* Ba1 Bi1 Pb1 Pd1 (Cmcm, No. 63): r2SCAN+rVV10 formation energy -0.7 eV per atom
* Au2 Nb1 (P6/mmm, No. 191): DFT (r2SCAN) density 15.66 g/cm³, energy above competing phases -29 meV/atom, cohesive energy 4.59 eV/atom, states at Fermi level 0.27 per eV per atom
* Cu1 Ga1 Mg1 (P6$_{3}$/mmc, No. 194): DFT (PBEsol) net magnetic moment 0.0 μB per atom
* Be2 Gd1 H2 Ir1 (R$\bar{3}$m, No. 166), element: H: a learned potential, harmonic, on a structure that the potential relaxed and DFT didn't lowest optical phonon at Γ (negative if imaginary) by a learned potential 104 cm⁻¹, highest phonon at Γ without the LO shift by a learned potential 1645 cm⁻¹, lowest phonon among the waves that double the cell (negative if imaginary) by a learned potential 70 cm⁻¹, most imaginary phonon (negative, or 0 if there is none) by a learned potential 0 cm⁻¹, top of the phonon spectrum by a learned potential 1645 cm⁻¹, mean phonon frequency by a learned potential 536 cm⁻¹
* O5 Ti4 (I4/m, No. 87), compare: mixture: RPBE volume in RPBE 10.45 Å³ per atom, formation energy in RPBE -2.497 eV per atom
* Al1 H1 S1 (P3m1, No. 156): HSE06+D3 theoretical least direct gap 4.95 eV, density 1.85 g/cm³, energy above competing phases 101 meV/atom
* Cl6 Ra1 Se1 (R$\bar{3}$m, No. 166): DFT (LDA) depth of absorption at 30.4 nm by TDDFT 191.8 nm, depth of absorption at 58.4 nm by TDDFT 8.8 nm, reflectance at 30.4 nm by TDDFT 0.38 %, reflectance at 58.4 nm by TDDFT 14.5 %, depth of absorption at 30.4 nm over that at 58.4 nm 21.9
* As2 Ba1 Ge1 (I$\bar{4}$2d, No. 122): r2SCAN+rVV10 net magnetic moment 0.0 μB per atom
* I6 Ra2 Sr1 (I4/mmm, No. 139): hybrid DFT (HSE06) theoretical least direct gap 4.37 eV
* TeO2 (I41/a): r2SCAN+rVV10 density 5.38 g/cm³, energy above competing phases 154 meV/atom, cohesive energy 3.70 eV/atom [lab value: TeO2 (P41212): cohesive energy 3.57 eV per atom (heats of formation); TeO2 (tetragonal 422, P41212): density 5990 kg/m³]
* Cs2 Hg3 Se4 (Ibam, No. 72): an optimally tuned hybrid with spin-orbit coupling theoretical band gap 2.6 eV [lab value: optical gap 2.1 eV (at an unstated temperature)]
* ZrSeS2 (P21/m): hybrid DFT (HSE06) theoretical least direct gap 1.77 eV
* Bi4 K1 Pd3 (R$\bar{3}$m, No. 166): DFT (r2SCAN) formation energy -0.3 eV per atom
* TaON (I41md): hybrid DFT (HSE06) theoretical least direct gap 3.07 eV [lab value: TaON (C2/m): smallest direct gap 2.59 eV (powder, optical)]
* As1 K1 P2 S6 (P2$_{1}$, No. 4): r2SCAN+rVV10 volume 24 Å³ per atom
* ZrCu5 (F-43m): r2SCAN, from the optical spectrum plasma energy of the free electrons 4.07 eV
* KCu4P2 (R-3m): r2SCAN+rVV10, from the Fermi surface mean plasma frequency 4.10 eV
* B2 O3 (P3$_{2}$, No. 145): hybrid DFT (HSE06) theoretical band gap 8.4 eV [lab value: B2 O3 (phase not stated): band gap 9.0 eV]
* RbUO3Cl (P21/m): hybrid DFT (HSE06) theoretical band gap 3.8 eV
* Bi1 Br1 O2 Ra1 (C2/m, No. 12): r2SCAN+rVV10 formation energy -2.1 eV per atom
* Cu1 K1 Te3 Zr1 (Cmcm, No. 63), temperature: 300: a constant relaxation time in r2SCAN with spin-orbit coupling Seebeck coefficient without doping at 300 K -37 μV/K
* Bi1 C2 Li1 O6 (R$\bar{3}$, No. 148), gap: HSE06, wavelength: 589, thickness: 500: r2SCAN with spin-orbit coupling, by independent particles and with the shift to HSE06's gap, at 589 nm refractive index at 589 nm, if that lies below the direct gap with spin-orbit coupling 2.02, birefringence at 589 nm, if that lies below the direct gap with spin-orbit coupling 0.270
* Ac1 O6 Rb1 Zr2 (Pmn2$_{1}$, No. 31): DFT (r2SCAN) density 6.76 g/cm³, energy above competing phases -5 meV/atom, cohesive energy 6.72 eV/atom
* Cs1 Rb1 S1 (Pnma, No. 62): r2SCAN+rVV10 net magnetic moment 0.0 μB per atom